Calculated properties

- TiSSe, two-dimensional structure, on the lattice of HfSSe: HSE06 hybrid DFT (remark: doubtful) ionisation energy 5.89 eV
- Al4B3P7 (space group Cm), +1% biaxial strain in the (001) plane: HSE06@PBE calculated smallest direct gap 1.797 eV
- WTaS2Se2 (space group P3m1), -3% biaxial strain in the (0001) plane: PBE+D3(BJ) lattice strain perpendicular to the (0001) planes 0.890 %
- Pb5SSe2Te2 (space group R3m): DFT (PBEsol) (remark: doubtful) harmonic mean of the directional hole effective masses 0.107 mₑ
- Hf3Si5C4Ge4 (space group P3m1), at 5 GPa: DFT (PBEsol) volume 16.2 A^3/atom
- Sn2CGe (space group P-4m2): DFT (PBEsol) volume 21.6 A^3/atom
- ZrHfS4, two-dimensional structure: DFT (PBEsol) electron affinity 5.31 eV
- Ga5BP6 (space group Cm): PET-OMat-S (machine-learned potential) volume 19.0 A^3/atom
- Cr2ThB6 (space group Immm): DFT (PBEsol) volume 9.3 A^3/atom [experiment: volume 9.67 Å³/atom (diffraction)]
- Sn3TiS8 (space group R-3m), +2% uniaxial strain along [11-20]: DFT (PBEsol) total energy per atom referenced to zero strain 1.374 meV/atom, σ_uniaxial (tensile > 0) 1.135 GPa
- SrSnHf2O6 (space group P4/mmm), at 6 GPa: DFT (PBEsol) volume 13.5 A^3/atom
- TaScSr2O6 (space group Amm2): SevenNet-l3i5 (machine-learned potential) (remark: without LO-TO splitting) highest-frequency Γ mode without LO–TO splitting 769 cm⁻¹
- Ti2ZrHfO8 (space group Pm), +3% uniaxial strain along [010]: DFT (PBEsol) volume 10.8 A^3/atom
- wurtzite ZnO (space group P63mc), +1.5% uniaxial strain along [11-20]: PBE+D3 volume 12.3 A^3/atom [experiment: unstrained ZnO (P63mc): volume 11.90 Å³/atom (293 K, diffraction)]
- B3N2P (space group Imm2): GFN1-xTB (tight binding) volume 7.8 A^3/atom
- Sc2YN3 (space group P4/mmm), +0.75% biaxial strain in the (100) plane: SCAN calculated smallest direct gap 0.287 eV